DFT results

According to vdW-DF-cx, monoclinic CdZnSSe(010) surface (space group Pm) (6.0 Å thick) has a calculated band gap of 2.3 eV. When Cd0.5Zn0.5S0.5Se0.5 (wurtzite, P63mc) is measured, the band gap is 2.45 eV (film, 300 K, optical transmission).
According to MVS, a (001)-oriented slab of Pt5Ni4 (around 8 Å thick, {210} surface in the parent cubic setting, substitutional Cu on the outermost Ni sites) has a calculated band gap of 0.0 eV.
At the WC level, cubic Cm3CdO4 (space group Pm-3m) (remark: not the ground state; doubtful) shows a calculated band gap of 0.0 eV.
At the r2SCAN-L level, monoclinic CuAg3Sb4 (space group Cm) shows a calculated band gap of 0.0 eV.
According to r²SCAN, tetragonal CuInSn(101) surface (space group P4_2/mmc) (14.6 Å thick) has a calculated band gap of 0.0 eV.
At the PBEsol+DMFT level, the (100) surface of YCoSn (space group Pnma) (7.2 Å film) shows a calculated band gap of 0.0 eV.
According to r²SCAN, BaSrPt (space group P3m1) has a calculated band gap of 0.0 eV.
According to HSE06+D3, a two-dimensional crystal of monoclinic CaOCl (space group C2/m) (3L) has a calculated band gap of 5.2 eV.
According to GGA-PBEsol, orthorhombic TiNbMoCo(100) surface (space group Imm2) (8.0 Å thick) has a calculated band gap of 0.0 eV.
According to GGA-PBEsol, monoclinic Pb4CdTeSSe3 (space group Pm) has a calculated band gap of 0.4 eV.
According to r²SCAN, the (010) surface of Pt7Cu5 (space group C2/m) (8.1 Å film) has a calculated band gap of 0.0 eV.
According to HISS, monoclinic Au5In2(001) surface (space group C2/c) (11.3 Å thick) has a calculated band gap of 0.0 eV.
According to GGA-PBEsol, trigonal Li2UN2(11-20) surface (space group P-3m1) (5.2 Å thick) has a calculated band gap of 0.0 eV.
At the sX-LDA level, a two-dimensional crystal of trigonal BiSeBr (space group P3m1) (4L) shows a calculated band gap of 1.1 eV. In experiments on bulk BiSeBr (Pnma), the optical gap is 1.54 eV (light polarised E perpendicular to c).
According to vdW-DF-cx, orthorhombic KTlCdSnTe4(010) surface (space group I222) (16.8 Å thick) has a calculated band gap of 1.3 eV.
According to HSE, orthorhombic Mg3NiO4 (space group Cmmm) has a calculated band gap of 4.9 eV.
According to BLYP, TiMnSb (space group P4/nmm) has a calculated band gap of 0.0 eV.
According to GGA-PBEsol, the (100) surface of SrAg2Al2 (space group I4/mmm) (8.7 Å film) has a calculated band gap of 0.0 eV.
According to HSE06+D3(BJ), monoclinic Ta2ZnBr6 (space group C2/m) has a calculated band gap of 0.0 eV.
According to HISS, Sn3P4 (space group R-3m) has a calculated band gap of 0.0 eV.
At the revPBE0 level, monoclinic ZnCd5S2SeTe3 (space group Cm) shows a calculated band gap of 2.0 eV.
At the HSE level, orthorhombic In3P2Sb (space group Pmm2) shows a calculated band gap of 0.5 eV.
According to HSE, tetragonal TaPd2Cu(100) surface (space group I4/mmm) (7.7 Å thick) has a calculated band gap of 0.0 eV.
According to PBEsol+D3, hexagonal CsZnAs(11-20) surface (space group P-6m2) (4.2 Å thick) has a calculated band gap of 1.6 eV.
According to HSE, the (100) surface of Ru4Ni3 (space group C2/m) (8.5 Å film) has a calculated band gap of 0.0 eV.
According to HSE, orthorhombic CaMgGe4O10 (space group Pmc2_1) has a calculated band gap of 4.7 eV.
According to GW (G₀W₀@PBEsol), monoclinic La2CrO6 (space group C2/c) has a calculated band gap of 4.4 eV. Experiment gives it a band gap of 2.39 eV (powder, diffuse reflectance absorption edge).
At the r²SCAN level, tetragonal Ta6CrRu (space group I4/mmm) shows a calculated band gap of 0.0 eV.
According to DSH, monoclinic Sr4PSbI2 (space group P2/m) has a calculated band gap of 2.1 eV.
According to BEEF-vdW, cubic MgGa3(111) surface (space group Pm-3m) (4.8 Å thick) has a calculated band gap of 0.0 eV.
According to HSE12, a (100)-oriented slab of FeRh2Ge (about 8 Å thick, orientation given in the ordered crystal's axes, with manganese in place of the outermost iron) has a calculated band gap of 0.0 eV.
At the HSE level, tetragonal Sc3PtNi2(101) surface (space group P4/mmm) (12.0 Å thick) shows a calculated band gap of 0.0 eV.